Simulation summary

ordered AlSe$_{0.75}$S$_{0.25}$ (#156), +3% biaxial strain in the (0001) plane / PBE+D3(BJ) / calculated minimum direct energy gap: 1.533 eV
ordered Sc$_{0.6}$Al$_{0.4}$N (#166), -3% biaxial strain in the (0001) plane / DFT (PBEsol) (remark: doubtful: the gap is so narrow that the bands may be crossed or inverted) / calculated minimum direct energy gap: 0.950 eV
ordered PbZr$_{0.5}$Ti$_{0.5}$O$_{3}$ (#25), started as Pmm2 / r²SCAN+rVV10 / calculated minimum direct energy gap: 2.703 eV
SnSi2 (I-4m2), -2.25% biaxial strain in the (001) plane / HSE06@PBE (remark: doubtful: the step to a band edge, which was taken from another method's bands, may not hold here) / calculated minimum direct energy gap: 0.858 eV
SnGeO4, sheet, +1.6% uniaxial strain along a shortest lattice vector, other dimensions held / HSE06 hybrid DFT / calculated minimum direct energy gap: 4.713 eV
In5GaP6 (P-4m2) / r2SCAN meta-GGA / calculated minimum direct energy gap: 1.112 eV
ordered CsPbCl$_{1.5}$Br$_{1.5}$ (#115) / DFT (PBE) / calculated minimum direct energy gap: 1.979 eV; vs experiment: CsPbCl1.5Br1.5 (alloy, Pnma): band gap 2.6 eV (diffuse reflectance)
ordered W$_{0.5}$Mo$_{0.5}$S$_{1.25}$Se$_{0.75}$ (#156) / rVV10 / calculated minimum direct energy gap: 0.755 eV
GeSi15 (Amm2), -0.8% biaxial strain in the (010) plane / DFT (PBEsol) / calculated minimum direct energy gap: 0.387 eV
ordered Ga$_{0.5}$Al$_{0.5}$As (#156) / GW (G0W0 from PBE) / calculated minimum direct energy gap: 1.533 eV
ordered Ge$_{0.5}$Si$_{0.5}$O$_{2}$ (#20), +1% uniaxial strain along [001] / DFT (PBEsol) / calculated minimum direct energy gap: 4.133 eV
SiI$_{3}$ (hexaiododisilane) (#12), on the lattice of SiBr3 / HSE06@PBE / calculated minimum direct energy gap: 3.255 eV
Lu2ScAlO6 (P4/mmm) / DFT (PBE) / calculated minimum direct energy gap: 2.600 eV
ordered Ba$_{0.5}$Ca$_{0.5}$ZrO$_{3}$ (#38), on the lattice of BaSrZr2O6 / HSE06@PBE / calculated minimum direct energy gap: 5.629 eV
PbSbAsO$_{6}$ (#163), -1.2% biaxial strain in the (0001) plane / DFT-LDA / calculated minimum direct energy gap: 2.352 eV
MgFe$_{2}$O$_{4}$ (magnesium ferrite) (#141), -2.4% uniaxial strain along [100] / HSE06 hybrid DFT / calculated minimum direct energy gap: 2.736 eV / largest single-site spin moment (m$_{max}$): 4.215 Bohr magnetons; vs experiment: MgFe2O4 (spinel, Fd-3m): ordered moment 3.89 μB (for Fe, Fe3+ on tetrahedral A site, 14 mol% Mg on A sites, neutron diffraction)